First-principles data

- V2GeC in P63/mmc: HSE06 (remark: the same as without the splitting, since it is a metal in HSE06) highest zone-centre mode frequency (LO/TO splitting included) 674 cm^-1
- α-CsCl in Pm-3m, on the r2SCAN+rVV10 structure: r2SCAN+rVV10 with independent particles and HSE06's gap, where absorption reaches 1 per μm theoretical optical band gap 6.68 eV; vs measured: band gap = 8.3 eV (CsCl type, mostly low-temperature values)
- hcp Ho in P63/mmc, No. 194: HSE06+D3 lattice parameter a 3.522 Å, cell length c 5.627 Å; vs measured: a = 3.576, c = 5.617 Å (hcp, 293 K)
- Li(H2SeO3)(HSeO3) in Pc, No. 7, on the r2SCAN structure: LC-ωPBE theoretical direct band gap 11.51 eV; vs measured: optical gap = 4.9 eV (single crystal, 298 K, approximate value, optical absorption edge)
- YIG (Y3Fe5O12): PBE enthalpy of formation -2.17 eV/atom; vs measured: formation enthalpy = -2.58 eV/atom (cubic garnet, powder, 298 K, oxide melt drop solution calorimetry)
- Tm2CdS4 in Fd-3m: rVV10 enthalpy of formation -1.74 eV/atom
- Y5Pb3 in P63/mcm, No. 193: PBEsol magnetic moment 0.00 μB per atom
- Cs2CuNbSe4 in Fddd, No. 70, on the r2SCAN+rVV10 structure: HISS theoretical direct band gap 3.21 eV
- cubic CoO in Fm-3m, No. 225: revTPSS Co spin magnetic moment m_s 2.42 μB; vs measured: ordered moment = 3.8 μB (for Co, bulk)
- tetragonal V5Si3: rVV10 magnetic moment 0.00 μB per atom
- Cs2Hg6S7 in P42nm: rev-vdW-DF2 atomic volume 27.8 Å^3/atom; vs measured: volume = 27.62 Å³/atom (215 K, diffraction)
- vacancy-ordered double perovskite Cs2SnBr6 in Fm-3m, No. 225: PBE+D3 theoretical E_g 1.26 eV